Computed values

When BaCuO2 in P3_121 is calculated with r2SCAN+U, the volume is 16.5 Å³/atom.
We ran r2SCAN+rVV10 on Rb2Pd3ThS6 in Fmmm and found that its volume is 25.1 Å³/atom.
We ran r2SCAN+rVV10 on LaCeBr4 in P2/m and found that its volume is 33.0 Å³/atom.
When CaPtAgAl5 in Imm2 is calculated with r2SCAN, the volume is 18.6 Å³/atom.
When Rb2Sc2ZrTe6 in C2/m is calculated with r2SCAN+rVV10, the volume is 35.6 Å³/atom.
We ran r2SCAN+U on Ba3Fe(BO3)3 in R-3 and found that its volume is 13.3 Å³/atom.
We ran r2SCAN+rVV10 on CsLuS2 in P6_3/mmc and found that its volume is 27.2 Å³/atom.
When BiAuOSe in P2_1 is calculated with r2SCAN, the volume is 22.6 Å³/atom.
When Ti6BAs2 in P-62m is calculated with r2SCAN, the volume is 14.8 Å³/atom.
When LaPdAuSn in P-6m2 is calculated with r2SCAN, the volume is 23.1 Å³/atom.
When Ba11P10 in Immm is calculated with r2SCAN+rVV10, the volume is 30.9 Å³/atom.
When CsZnScSe3 in Cmcm is calculated with r2SCAN+rVV10, the volume is 27.5 Å³/atom.
When SrRuSi3 in I4mm is calculated with r2SCAN, the volume is 18.1 Å³/atom.
We ran r2SCAN on Y2Mg3Rh2 in C2/m and found that its volume is 21.4 Å³/atom.
We ran r2SCAN on SrSeO4 in I4_1/amd and found that its volume is 15.5 Å³/atom. In experiments on SrSeO4 (P21/c), the volume is 14.52 Å³/atom (diffraction).
We ran r2SCAN+rVV10 on wurtzite GaSb and found that its volume is 28.4 Å³/atom.